According to GGA-PBEsol, a (100)-oriented surface of Mg2SnSiN4 (space group I-4, tetragonal) (7.1 Å film) has a WF of 5.42 eV.

At the GGA-PBEsol level, a (110)-oriented surface of PtNiGeSi (space group P4mm, tetragonal) (7.1 Å film) shows an average DOS within approximately ±0.2 eV of the Fermi level of 0.364 states/eV per atom.

In experiments on LaN (Fm-3m), the volume is 18.30 Å³/atom (diffraction). According to GGA-PBE, rock-salt LaN has an atomic volume of 18.7 Å^3/atom.

At the GGA-PBE level, Bi replacing Se (site 2 of 4) in ordered W0.5Mo0.5Se2 (space group P-3m1, trigonal) (12.5% Bi) (remark: doubtful) shows a M_tot per cell of 0.140 μ_B and a maximum local spin moment of 0.090 μ_B.

According to DFT-LDA, a sheet of Janus SnSSe (space group P3m1) (3 layers) (remark: doubtful) has an E_vac − E_CBM of 5.22 eV.

According to HSE06@PBE, a (100)-oriented surface of ordered Ga0.2Al0.8As (space group Imm2, orthorhombic) (4.1 Å film) has a theoretical bandgap energy of 2.57 eV.

According to GGA-PBEsol, Pt replacing Pd in PdAu (space group R-3m, rhombohedral) (under +0.8% of biaxial strain in the (0001) plane ({111} on the underlying cubic axes), 1 in 16) has a lattice parameter a of 2.840 Å, a c-axis length of 13.61 Å, a ⟨d⟩ from the doped site to its 12 NNs of 2.819 Å and a change in average atomic volume of 0.045 %.

At the MACE-MPA-0 (machine-learned potential) level, CoNi3Si2 (space group P21/m, monoclinic) (remark: without LO-TO splitting) shows a highest phonon wavenumber at q = 0 (without LO–TO splitting) of 375 cm^-1.